According to HSE06+D3, Cd1 Te2 Zn1 (I-42d) has a volume per atom of 30.3 Å³ per atom.
According to r²SCAN, from the Fermi surface, Zr2OsAl3 (P63/mmc) has a direction-averaged plasma frequency of 2.85 eV.
According to the study of adsorption in HSE06 (starting from r²SCAN+rVV10's structures), the (102) Cu1 In2 Na3 S8 Sc2 surface (P2/m) (slab: large) has an E_ads of CO (HSE06) of -0.42 eV.
According to r²SCAN, CaMoTeO6 (P-421m) has a magnetic moment of 0.00 Bohr magnetons per atom.
According to a learned potential, on a structure that the potential relaxed and DFT didn't, Sc1 Te1 (C2/m) has a volume of the MLFF-optimized structure without DFT optimization of 27.49 Å³ per atom, a ΔEf with both energy and relaxation from an ML potential instead of DFT of -1.092 eV atom⁻¹ and a ML-potential decomposition energy (negative if stable, structure relaxed by the potential and not by DFT) of 222 meV/atom. In the lab, Sc1 Te1 (P63/mmc) shows a volume of 24.71 Å³/atom (293 K, diffraction).
According to r²SCAN, LaCu2In (Fm-3m) has a bulk modulus of 79 GPa.
At the r²SCAN level, the (110) Nb2 O7 Sr3 surface (I4/mmm) shows a WF of 2.55 eV.
According to r²SCAN+rVV10, Mg2Al2Te2SeS2 (P-3m1) has a theoretical band gap of 2.30 eV.
According to r²SCAN, the (001) Al3 Ge2 Li1 Na6 O12 surface (Pc) has a surface energy of 1.18 J m-2.
At the r²SCAN level, Os3 Ru1 (P-6m2) shows a D_calc of 20.08 g/cm³, a decomposition energy (negative if stable) of 8 meV/atom, a cohesive energy per atom of 7.60 eV atom⁻¹ and a N(EF) of 0.63 per eV per atom.
According to r²SCAN+U, Cr19 O48 (P-1) has an enthalpy of formation of -1.73 eV atom⁻¹.
According to r²SCAN, harmonic, Ag1 O3 Sb1 (Fd-3m) has a r2SCAN frequency of the lowest optical mode at Γ (negative values denote imaginary frequencies) of -39 cm-1, a max. phonon frequency at q = 0 (r2SCAN, without NAC) of 824 cm-1, a softest cell-doubling zone-boundary phonon in r2SCAN (imaginary frequencies given as negative) of -32 cm-1, a softest unstable phonon frequency calculated with the r2SCAN functional (negative, or 0 if there is none) of -39 cm-1 and a maximum phonon frequency (r2SCAN) of 845 cm-1.